{"formula": "cubic ordered Zr₀.₅Ti₀.₅F₃", "sg": "Fm-3m", "xc": "GGA-PBEsol", "remark": "not the ground state", "total magnetic moment per atom [μB per atom]": 0.2}
{"formula": "rock-salt MgS", "sg": "Fm-3m", "xc": "r2SCAN meta-GGA", "remark": "without LO-TO splitting", "highest Γ-point phonon frequency [1/cm]": 239, "lab value": "highest zone-centre phonon 240 cm⁻¹ (infrared spectroscopy)"}
{"formula": "cubic In₄BiSb₃", "sg": "P-43m", "case": "ε_[001] = +0.8%, uniaxial", "xc": "vdW-DF2", "lowest optical phonon frequency at Γ (imaginary shown as negative) [1/cm]": 29.29}
{"formula": "RbNa2TaSe4", "sg": "I-42m", "case": "at 8 GPa", "xc": "SCAN+rVV10", "average volume per atom [Å³/atom]": 25}
{"formula": "tetragonal NaBaAgSnS₄", "sg": "I-4", "xc": "PBEsol+SOC", "calculated Eg (direct) [eV]": 1.575}
{"formula": "trigonal TiSSe", "sg": "P3m1", "xc": "rVV10", "average volume per atom [Å³/atom]": 21}
{"formula": "tetragonal Ta₂Co", "sg": "I4/mcm", "case": "biaxially strained by -1% in the (110) plane", "xc": "PET-OMAD-S (machine-learned potential)", "remark": "without LO-TO splitting", "highest Γ-point phonon frequency [1/cm]": 301}
{"formula": "monoclinic MgY₂F₈", "sg": "C2/m", "case": "ε_[010] = -1.5%, uniaxial", "xc": "r2SCAN meta-GGA", "static relative permittivity": 8}
{"formula": "orthorhombic ordered Ba₀.₅Ca₀.₅NiRuGe₂", "sg": "C222", "xc": "HSEsol", "average volume per atom [Å³/atom]": 18}
{"formula": "tetragonal LaSn₂Sb", "sg": "P4/mmm", "xc": "HSE06 hybrid DFT", "density of states within about 0.2 eV of the Fermi energy [states/eV per atom]": 0.496, "polycrystalline shear modulus in the Voigt-Reuss-Hill approximation [GPa]": 23.01, "VRH Young's modulus [GPa]": 61.18, "elastic stiffness constant C11 [GPa]": 84.07, "elastic stiffness constant C12 [GPa]": 53.37, "elastic stiffness constant C13 [GPa]": 50.36}
{"formula": "Ca2PtGaO6", "sg": "R-3", "case": "at 12 GPa", "xc": "MACE-MPA-0 (machine-learned potential)", "average volume per atom [Å³/atom]": 11}
{"formula": "monoclinic LuYO₃", "sg": "P2/m", "xc": "r2SCAN meta-GGA", "average volume per atom [Å³/atom]": 13}
{"formula": "tetragonal AuAlSe₂", "sg": "P4₂/m", "xc": "GGA-PBEsol", "calculated Eg (direct) [eV]": 2.899}
{"formula": "trigonal NaLi₂LaP₂", "sg": "P-3m1", "xc": "GGA-PBEsol", "calculated bandgap [eV]": 0.7}
{"formula": "NaCa2TaO5", "sg": "Immm", "xc": "HSE06 hybrid DFT", "calculated bandgap [eV]": 4.8}
{"formula": "orthorhombic Li₃Cl₂At", "sg": "Imm2", "xc": "r2SCAN meta-GGA", "remark": "doubtful", "hole effective mass (harmonic mean over directions) [m_0]": 0.854}
{"formula": "D022 vanadium trialuminide", "sg": "I4/mmm", "xc": "PBEsol+DMFT", "largest screened d-shell local moment in the paramagnetic phase [Bohr magnetons]": 0.143, "maximum equal-time d-shell moment [Bohr magnetons]": 1.845, "ratio of the quasiparticle effective mass to the band mass": 1.261}
{"formula": "anatase hafnium oxide", "case": "under an applied pressure of 12 GPa", "xc": "PET-OMAD-S (machine-learned potential)", "average volume per atom [Å³/atom]": 13, "lab value": "HfO2 (P21/c) at ambient pressure: volume 11.53 Å³/atom (diffraction)"}
{"formula": "tetragonal Hf₄ZnGa", "sg": "I422", "xc": "GGA-PBEsol", "remark": "without LO-TO splitting", "highest Γ-point phonon frequency [1/cm]": 278}
{"formula": "trigonal Cd₃Mg₃Se₅Te", "sg": "P3m1", "xc": "PET-MAD-S 1.6 (machine-learned potential)", "polycrystalline shear modulus in the Voigt-Reuss-Hill approximation [GPa]": 16.20, "VRH Young's modulus [GPa]": 43.46, "elastic stiffness constant C11 [GPa]": 68.67, "elastic stiffness constant C12 [GPa]": 35.91, "elastic stiffness constant C13 [GPa]": 31.64, "elastic stiffness constant C33 [GPa]": 73.97}
{"formula": "CaAlInO4", "sg": "P21/m", "xc": "HSE06 hybrid DFT", "remark": "doubtful", "hole effective mass (harmonic mean over directions) [m_0]": 1.879}
{"formula": "chalcopyrite silver gallium selenide", "case": "under an applied pressure of 6 GPa", "xc": "B3PW91", "calculated Eg (direct) [eV]": 1.890, "lab value": "AgGaSe2 (I-42d) at ambient pressure: band gap 1.7 eV (optical absorption edge)"}
{"formula": "TiNi4Cu", "sg": "F-43m", "xc": "SevenNet-0 (machine-learned potential)", "remark": "without LO-TO splitting", "highest Γ-point phonon frequency [1/cm]": 422}
{"formula": "SrSn2As2", "sg": "C2/m", "xc": "r2SCAN meta-GGA", "average volume per atom [Å³/atom]": 28, "lab value": "SrSn2As2 (R3m): volume 27.27 Å³/atom (diffraction)"}
{"formula": "cubic SrCaAuP", "sg": "F-43m", "xc": "HSE06 hybrid DFT", "lowest optical phonon frequency at Γ (imaginary shown as negative) [1/cm]": 79.21}
{"formula": "orthorhombic ordered In₀.₅Al₁.₅PBi", "sg": "Amm2", "xc": "HSE06 hybrid DFT", "calculated bandgap [eV]": 0.4}
{"formula": "Na2AgInSe2", "sg": "P-6m2", "xc": "GGA-PBEsol", "incompressibility [GPa]": 34}
{"formula": "hexagonal NiCu₂Sn₂", "sg": "P-6m2", "xc": "MACE-MPA-0 (machine-learned potential)", "average volume per atom [Å³/atom]": 17}
{"formula": "trigonal V₅Mo", "sg": "P-3m1", "case": "biaxially strained by +1.2% in the (0001) plane", "xc": "HISS", "remark": "doubtful: it relaxed to a cell whose proportions differ from the given one's by over 8%; without LO-TO splitting", "highest Γ-point phonon frequency [1/cm]": 314}
{"formula": "orthorhombic LaAlTa₂O₈", "sg": "Imm2", "xc": "MACE-MPA-0 (machine-learned potential)", "average volume per atom [Å³/atom]": 13}
{"formula": "tetragonal GdIr₂Ga₂", "sg": "I4/mmm", "case": "ε_[001] = -2%, uniaxial", "xc": "PBEsol+SOC", "density of states within about 0.2 eV of the Fermi energy [states/eV per atom]": 0.530, "maximum local spin moment [Bohr magnetons]": 6.764, "highest atom-resolved orbital moment mL in absolute value [Bohr magnetons]": 0.038}
{"formula": "orthorhombic LuScS₂BrCl", "sg": "Pmm2", "xc": "optB86b-vdW", "remark": "doubtful: it includes the strain energy of another functional's geometry", "mixing energy relative to LuScS₂Br₂ and LuScS₂Cl₂ in the Pmm2 structure [meV per atom]": 4.592}